DFT results

rock-salt silver bromide (Fm-3m) by PBEsol => cell length a 5.682 angstrom, crystal density 6.798 g/cm3, mean nearest-neighbor separation 2.841 angstrom [experiment: a = 5.78 Å (cubic), density = 6.473 g/cm³ (rock-salt)]
InAl2AsSb2 (Cm) by PET-OMAD-S (machine-learned potential) => formation energy per atom -0.17 eV/atom
Na2MgF4 (I4/mmm) by PBE+D3(BJ) => atomic volume 12.7 Å³ per atom
HfWTi2O8 (C222), +1% biaxial strain in the (001) plane by PET-OMat-S (machine-learned potential) => atomic volume 13.0 Å³ per atom
orthorhombic NbWO4 (Cmmm) by PBE => formation energy per atom -2.19 eV/atom
ZrSn2SiO8 (Cmm2) by HSE06@PBE => calculated minimum direct band gap 3.820 eV
cubic ordered Ga0.75Al0.25N (P-43m) by PBEsol => cell length a 4.466 angstrom, crystal density 5.446 g/cm3, mean nearest-neighbor separation 1.915 angstrom, minimum distance from Ga to its nearest neighbors 1.947 angstrom, longest Ga–X distance (X = first-shell neighbor) 1.947 angstrom
rhombohedral InTaO2 (R-3m), under 10 GPa by PBEsol => atomic volume 12.8 Å³ per atom
monoclinic SrCrGe3O9 (Cc) by PBE+U => maximum local spin moment 2.110 μ_B
HfPtS2Te2, sheet, +3% uniaxial strain in its plane, at right angles to a shortest lattice vector by PBEsol (remark: doubtful) => ionization potential 3.92 eV
orthorhombic LiC (Immm) by r2SCAN+D3(BJ) => atomic volume 11.4 Å³ per atom [experiment: volume = 11.99 Å³/atom (diffraction)]
orthorhombic PtAg3 (Cmmm) by PBEsol => crystal density 13.31 g/cm3, mean nearest-neighbor separation 2.765 angstrom, cell length a 2.857 angstrom, lattice constant b 4.735 angstrom, unit-cell parameter c 9.570 angstrom, average of the 14 shortest interatomic distances from the Pt site 2.947 angstrom